When GaMg15NaTe32Zn15 (P1) is calculated with HSEsol, the heat of formation is -0.77 eV/atom.

We ran r²SCAN+U on Cu2O4Po (I4_1/a) and found that its heat of formation is -0.97 eV/atom.

When NTiV (I-4m2) is calculated with r²SCAN, the heat of formation is -1.18 eV/atom.

When L12 AlFe3 is calculated with r²SCAN, the heat of formation is -0.18 eV/atom. In the lab, AlFe3 (Fm-3m) shows a formation enthalpy of -78 kJ/mol, or -0.202 eV/atom (assessed experimental data).

When In7La6Pd16 (Fm-3m) is calculated with r²SCAN, the heat of formation is -0.77 eV/atom.

We ran r²SCAN+rVV10 on PtTeTh (P4/nmm) and found that its heat of formation is -1.32 eV/atom.

We ran r²SCAN on KSc4SbAs2Te2 (R-3m) and found that its heat of formation is -1.42 eV/atom.

We ran r²SCAN on BiO3Sc (Pca2_1) and found that its heat of formation is -2.54 eV/atom.

When AsBa2F (Pca2_1) is calculated with HSE06+D3, the heat of formation is -2.32 eV/atom.

We ran PBEsol on B12Hf7SbSn (P3m1) and found that its heat of formation is -0.94 eV/atom.

We ran r²SCAN+rVV10 on Cd2F6Mg2O (Fd-3m) and found that its heat of formation is -3.08 eV/atom.

We ran r²SCAN on Ge16MoNSi31Sn15 (P1) and found that its heat of formation is 0.15 eV/atom.

When N6O2Si9 (P2_1) is calculated with r²SCAN, the heat of formation is -1.28 eV/atom.

We ran r²SCAN on Cu3Se2 (P-421m) and found that its heat of formation is -0.20 eV/atom. In experiments on it, the formation enthalpy is -96.8 kJ/mol (298.15 K, mean of direct synthesis calorimetry and electrochemical cell results).

When Lu6Ir7Ga16 (Fm-3m) is calculated with r²SCAN, the heat of formation is -0.70 eV/atom.

When SrTi2N3 (Immm) is calculated with PBEsol, the heat of formation is -1.59 eV/atom.